L12 SnNi₃
functional: DFT-r2SCAN
remark: doubtful
electrical resistivity at 300 K: 36.2 μΩ-cm
measured: SnNi3 (P63/mmc): resistivity = 6.5 μΩ cm (single crystal, 300 K, resistivity with current along c)

orthorhombic AlSr (Cmcm, no. 63)
functional: DFT-r2SCAN
electrical resistivity at 300 K: 43.4 μΩ-cm

YScSb (P4/nmm)
functional: DFT-PBEsol
electrical resistivity at 300 K: 43.3 μΩ-cm

hexagonal Ir₃Mo (P6₃/mmc, no. 194)
functional: DFT-r2SCAN
electrical resistivity at 300 K: 14.8 μΩ-cm

Ti2GeSi (Pmma)
functional: DFT-r2SCAN
electrical resistivity at 300 K: 21.0 μΩ-cm

orthorhombic TiZrSi (Ima2, no. 46)
functional: DFT-PBEsol
electrical resistivity at 300 K: 26.2 μΩ-cm

hexagonal AlCuTi (P6₃/mmc, no. 194)
functional: DFT-PBEsol
electrical resistivity at 300 K: 46.2 μΩ-cm

tetragonal Ta₂TiN (P4/nmm, no. 129)
functional: DFT-r2SCAN
electrical resistivity at 300 K: 27.9 μΩ-cm

trigonal Mo₅W (P3̄m1, no. 164)
functional: DFT-r2SCAN
electrical resistivity at 300 K: 5.9 μΩ-cm

cubic AuLi₂Ge (F4̄3m, no. 216)
functional: DFT-PBEsol
electrical resistivity at 300 K: 12.1 μΩ-cm

trigonal VNbZr₂N₄ (P3m1, no. 156)
functional: DFT-r2SCAN
electrical resistivity at 300 K: 88.2 μΩ-cm

orthorhombic SnCu₂Ag (Ama2, no. 40)
functional: DFT-r2SCAN
electrical resistivity at 300 K: 10.7 μΩ-cm

BaZn2Si (R-3m), on the lattice of BaCu2Si
functional: DFT-PBEsol
electrical resistivity at 300 K: 33.7 μΩ-cm

BaTa2P2 (I4/mmm)
functional: DFT-PBEsol
electrical resistivity at 300 K: 20.3 μΩ-cm

tetragonal Ga₃Y₄Mg (P4/mmm, no. 123)
functional: DFT-PBEsol
electrical resistivity at 300 K: 38.2 μΩ-cm

tetragonal ordered CuS₀.₅Te₀.₅ (P4̄m2, no. 115), +1.6% isotropic strain within the (100) plane
functional: DFT-r2SCAN
electrical resistivity at 300 K: 25.2 μΩ-cm

Ti2CuB2 (Cmmm)
functional: DFT-PBEsol
electrical resistivity at 300 K: 16.6 μΩ-cm

Y2GaAg (Fm-3m)
functional: DFT-r2SCAN
electrical resistivity at 300 K: 42.0 μΩ-cm

orthorhombic NiCu₃ (Pmm2, no. 25)
functional: DFT-PBEsol
electrical resistivity at 300 K: 3.7 μΩ-cm
measured: Cu0.75Ni0.25 (alloy, Fm-3m): resistivity = 30.6 μΩ cm (polycrystal, 293 K, annealed, nominal composition)

CuPt2NiAl4 (Cmmm)
functional: DFT-PBEsol
electrical resistivity at 300 K: 15.1 μΩ-cm

tetragonal Lu₄N₃ (I4/mmm, no. 139)
functional: DFT-PBEsol
electrical resistivity at 300 K: 25.5 μΩ-cm

tetragonal InZrY (I4mm, no. 107)
functional: DFT-r2SCAN
electrical resistivity at 300 K: 44.8 μΩ-cm

tetragonal CdPtMg₂Sr (I4mm, no. 107), using the SrMg₂PtIn cell parameters
functional: DFT-r2SCAN
electrical resistivity at 300 K: 15.0 μΩ-cm

rhombohedral Rh₂BaSi (R3̄m, no. 166)
functional: DFT-r2SCAN
electrical resistivity at 300 K: 24.7 μΩ-cm